Compound & Space group & System & experiment & Method & Remark & Result \\
\hline
NbPd$_2$Al & P6$_3$/mmc & keeping the HfPd$_2$Al lattice & - & DFT (r2SCAN) & - & nearest-neighbor distance averaged over all atoms 2.634 Å; mean distance d$_{avg}$ of the 8 nearest atoms from the Nb site 2.838 Å \\
Al$_8$NAs$_4$Sb$_3$ & R3m & - & - & PET-OMat-S (machine-learned potential) & - & ΔH$_f$ -0.24 eV atom⁻¹ \\
C10F8 & P21/c & - & volume = 11.76 Å³/atom (100 K, diffraction) & rVV10 & - & mean atomic volume 12.0 Å³ per atom \\
MoSi$_4$C$_5$ & R3m & +1% biaxial strain parallel to (0001), zero out-of-plane strain & - & DFT (r2SCAN) & - & electronic DOS in a window of about ±0.2 eV centered on the Fermi energy 0.127 states/eV per atom; strain energy 3.865 meV atom⁻¹; mean in-plane stress (negative in compression) 5.718 GPa \\
BaPt$_2$B$_2$ & I4/mmm & - & - & WC & - & electronic DOS in a window of about ±0.2 eV centered on the Fermi energy 0.301 states/eV per atom \\
IrNi$_3$Ag$_6$Al$_2$ & P3m1 & - & - & TM & doubtful: it includes the strain energy of another functional's geometry & ΔH$_f$ 0.14 eV atom⁻¹ \\
C3H5NS2 & P-1 & at 3 GPa & - & HSE06+D3 & - & calculated lowest direct bandgap 3.613 eV; orientationally averaged effective hole mass (harmonic average) 0.999 mₑ \\
HfO$_2$ & Pa$\bar{3}$ & - & HfO2 (phase not stated): refractive index = 2.08 (at 480 nm) & DFT (PBEsol) & - & strong-absorption edge at α = 10 × 10⁴ cm⁻¹ 4.788 eV; reflectance at 589 nm 16.98 %; refractive index at 589 nm 2.402; extinction coefficient at 589 nm 0.000; refractive index at 193 nm 2.142 \\
NaPtTl2F6 & I4/mmm & - & - & DFT (PBEsol) & - & mean atomic volume 15.9 Å³ per atom \\
Ir$_3$Al & I4/mcm & (001) plane strained biaxially by +1% & - & PET-MAD-S 1.6 (machine-learned potential) & - & mean atomic volume 14.1 Å³ per atom \\
C14H4Te12 & P-1 & at 4.5 GPa & - & rVV10 & - & electronic DOS in a window of about ±0.4 eV centered on the Fermi energy 0.139 states/eV per atom \\
LaMnSb2 & P4/nmm & - & - & DFT (r2SCAN) & - & ΔH$_f$ -0.85 eV atom⁻¹ \\